DFT results

* KB$_{4}$P$_{5}$ (P222$_{1}$): a learned potential, on slabs that it relaxed and DFT didn't area-weighted surface energy of the Wulff shape (MLIP-relaxed slabs, no DFT relaxation) 0.82 J m⁻², relative area of the predominant {hkl} family on the equilibrium crystal shape (ECS), from MLIP-optimized slabs without DFT reoptimization 63 %, equilibrium crystal shape (ECS) flatness (slabs relaxed by ML potential, not DFT) 2.96, elongation of the equilibrium crystal shape from slabs relaxed with a machine-learned potential rather than DFT 1.15, Wulff shape sphericity (MLIP-relaxed slabs, no DFT relaxation) 0.71
* BaFeN$_{2}$ (Cmce): hybrid DFT (HSE06) computed VBM–CBM gap 1.45 eV
* NdTaO4 (P21/c): DFT (r2SCAN) self-trapping energy of the electron polaron 0.25 eV, electron polaron level below the CBM 1.05 eV
* Cu21Mn3Si3O12(PO4)5 (P1): DFT (r2SCAN) volume 12.1 A^3/atom
* cinnabar-type HgTe: HSE06+D3 computed VBM–CBM gap 0.84 eV [experimental value: HgTe (F-43m): band gap = 0 eV (a semimetal, at an unstated temperature)]
* AuGeP (R3m): DFT (r2SCAN) volume 21.8 A^3/atom
* Cd$_{6}$Te$_{5}$S (P3m1): r2SCAN+rVV10 G-modulus 14 GPa, E 37 GPa
* Y$_{8}$CuSc$_{7}$O$_{16}$(O$_{2}$)$_{8}$ (Cm): DFT (r2SCAN) formation enthalpy -2.96 eV per atom
* perovskite GdGaO$_{3}$: hybrid DFT (HSE06) (remark: without LO-TO splitting) highest phonon wavenumber at q = 0 (without LO–TO splitting) 685 cm-1
* MoFeP (Pnma), (210)-oriented surface: RPBE (remark: on (210), next to Fe and Mo) RPBE activation energy for N$_{2}$* dissociation 1.39 eV, activation barrier E$_{a}$ for dissociating gaseous N$_{2}$ on the surface, calculated with the RPBE functional 1.04 eV, RPBE energy of N$_{2}$ fragments coadsorbed on neighboring sites 0.50 eV, N$_{2}$ dissociation TS energy (RPBE) 1.04 eV
* K3SbO (P1): DFT (r2SCAN) volume 31.7 A^3/atom
* Zr3Co4Si4 (I4/mmm): DFT (r2SCAN) ρ 6.63 g/cm3, E$_{compound}$ − E$_{competing}$ phases 17 meV per atom, cohesive energy (E$_{coh}$) 5.73 eV per atom, density of states at the Fermi level 0.58 per eV per atom
* La$_{2}$FeInO$_{6}$ (P2$_{1}$/c): hybrid DFT (HSE06) formation enthalpy -2.64 eV per atom
* K$_{4}$Li$_{3}$Tl$_{2}$Ga$_{3}$F$_{18}$ (Immm): DD-r2SCANH with spin-orbit coupling DD-r²SCANH direct–fundamental gap difference E$_{g}$,dir − E$_{g}$ 0.13 eV
* HfAuIn (F$\bar{4}$3m): DFT-PBEsol ρ 12.48 g/cm3, E$_{compound}$ − E$_{competing}$ phases -7 meV per atom
* Si3As (P-3m1): r2SCAN+rVV10 ρ 3.07 g/cm3, E$_{compound}$ − E$_{competing}$ phases 23 meV per atom, cohesive energy (E$_{coh}$) 4.41 eV per atom
* ordered PdTe$_{1.5}$S$_{0.5}$ (P6$_{3}$/mmc): r2SCAN+rVV10 formation enthalpy -0.30 eV per atom
* Tl$_{2}$Ag$_{7}$Zn$_{16}$Al$_{7}$Te$_{32}$ (Cmm2), without spin polarization: HSEsol formation enthalpy -0.48 eV per atom
* ScW$_{3}$B$_{4}$ (Amm2): DFT-PBEsol G-modulus 213 GPa, E 517 GPa
* Ca2Rh12As7 (P-6): r2SCAN+rVV10 crystal elongation from the Wulff construction 1, degree of flatness of the equilibrium particle shape 1.05, area-weighted mean surface energy from the Wulff construction 1.66 J m⁻², energy of formation of a 5 nm nanocrystal -0.506 eV per atom, sphericity of the Wulff shape 0.96, area fraction of {0001} facets in the Wulff shape 3 %
* CaAu$_{3}$Si (P4/nmm): DFT (r2SCAN) bulk modulus 94 GPa
* La4Ga2O (I4/mmm): DFT (r2SCAN) volume 27.8 A^3/atom
* Y5MgAl3 (P63/mcm): DFT (r2SCAN) volume 25.8 A^3/atom
* KPt$_{4}$CdB$_{2}$ (I$\bar{4}$2m), face: (0 0 1): DFT (r2SCAN) (remark: with most of the surface rearranged) area-weighted mean surface energy from the Wulff construction 0.89 J m⁻², largest {hkl} Wulff area fraction 36 %, degree of flatness of the equilibrium particle shape 1.96, crystal elongation from the Wulff construction 1, sphericity of the Wulff shape 0.88, energy of formation of a 5 nm nanocrystal -0.206 eV per atom